Calculated properties

Pt2Sb2SnTe6 [No. 160], (0001) in-plane biaxial strain of -3%, no out-of-plane cell relaxation by r2SCAN+rVV10 → calculated band gap 0.00 eV
CdSiTe2 [No. 187] by rev-vdW-DF2 → calculated density 5.043 g/cm^3, average nearest-neighbor distance 2.706 angstrom, a 4.791 angstrom, c-axis length 13.11 angstrom, mean first-shell distance at the Te site 2.742 angstrom
In4GaP3As2 [R3m], +2.4% biaxial strain in the (0001) plane by PET-MAD-S 1.6 (machine-learned potential) → ΔE vs. the undeformed cell 11.29 meV per atom, direction-averaged in-plane stress σ_ip (positive for tension) 2.834 GPa
monoclinic gallium sesquisulfide [No. 9] by PET-MAD-S 1.6 (machine-learned potential) → average volume per atom 21.9 Å³ per atom; vs lab value: volume = 21.34 Å³/atom (294 K, diffraction)
CoPdNiSi6 (cobalt palladium nickel silicide) [No. 44], +1.6% uniaxial deformation along [010] by SCAN → DOS within ~0.2 eV of E_F 0.151 states/eV per atom
Li2SnMn3O8 [Cc] by PBE+U → ΔE_f -2.11 eV/atom
AuAg2PdIn [R3m], -1.2% biaxial strain in the (0001) plane by r²SCAN → a 2.992 angstrom, c-axis length 34.33 angstrom, calculated density 11.87 g/cm^3, average nearest-neighbor distance 2.825 angstrom, shortest center-to-vertex distance in the Au coordination polyhedron 2.903 angstrom, distance from gold to the furthest atom in its first coordination sphere 2.992 angstrom
BePdF6 (beryllium palladium fluoride) [No. 148], -1.2% equibiaxial strain in (0001) by PBE → direction-averaged hole mass m_h (harmonic mean) 3.208 m_0, ΔE vs. the undeformed cell 1.352 meV per atom, direction-averaged in-plane stress σ_ip (positive for tension) -1.048 GPa
tetragonal TlInTe2 [I4/mcm], +4.5% shear strain between [100] and [001] by GLLB-SC → m_e* 0.20 m_0
LiPtCd2 [Fm-3m] by PBEsol → bulk modulus B 101 GPa
Hf2O5Sr2Te [No. 97] by GLLB-SC → calculated direct gap E_g,dir 3.468 eV
C4Si2TaTi5 [No. 164] by LDA (VWN) → DOS within ~0.4 eV of E_F 0.306 states/eV per atom
Ta3Ga [Cmmm], on the lattice of V3Ga by PBEsol → DOS within ~0.2 eV of E_F 0.631 states/eV per atom, mean Fermi velocity ⟨v_F⟩ 6.039 10⁵ m/s
HgP4 (mercury phosphide) [No. 92], lattice fixed to that of ZnP4 by PBEsol → calculated band gap 0.29 eV
RuNi3Sn4 [R3] by PET-OMat-S (machine-learned potential) → modulus of rigidity (Hill average) 32.23 GPa, VRH Young's modulus 88.66 GPa, C11 155.0 GPa, C12 97.33 GPa, C13 100.4 GPa, C33 163.8 GPa
S4SeTe3Tl8 [No. 35] by rSCAN (remark: doubtful: it includes the strain energy of another functional's geometry) → ΔE_f -0.28 eV/atom